MACE-MPA-0 (machine-learned potential) run on Ta2C (P-31m) finished: V/N = 13.9 A^3/atom [experiment: Ta2C (P-3m1): volume 13.77 Å³/atom (293 K, diffraction)]
MACE-MPA-0 (machine-learned potential) run on LaYTaNbO8 (C2) finished: V/N = 13.4 A^3/atom
DFT (PBE) run on NaAu2CdGe2 (Imm2) finished: V/N = 20.9 A^3/atom
DFT (PBEsol) run on PdPtS2 (I4_122) finished: V/N = 18.3 A^3/atom
DFT-LDA run on 1T-TaSe2 (P-3m1) finished: V/N = 20.3 A^3/atom [experiment: TaSe2 (P63/mmc): volume 21.75 Å³/atom (diffraction)]
PET-OMat-S (machine-learned potential) run on LaNiZn (P-62m) finished: V/N = 20.0 A^3/atom
PET-OMat-S (machine-learned potential) run on ordered CdSe0.5S0.5 (P-4m2) finished: V/N = 28.0 A^3/atom
DFT (PBEsol) run on GeSi3C3Sn (R3m) finished: V/N = 13.8 A^3/atom
DFT (PBEsol) run on BaNCSCl (P2_1/m) finished: V/N = 22.6 A^3/atom [experiment: volume 23.32 Å³/atom (diffraction)]
rev-vdW-DF2 run on ordered Sn0.5Ge0.5Bi2Te4 (C2/m) finished: V/N = 33.3 A^3/atom
PET-OMAD-S (machine-learned potential) run on Sn14GeC (F-43m) finished: V/N = 31.0 A^3/atom
DFT (PBEsol) run on zinc blende BP (F-43m) finished: V/N = 11.6 A^3/atom [experiment: volume 11.77 Å³/atom (diffraction)]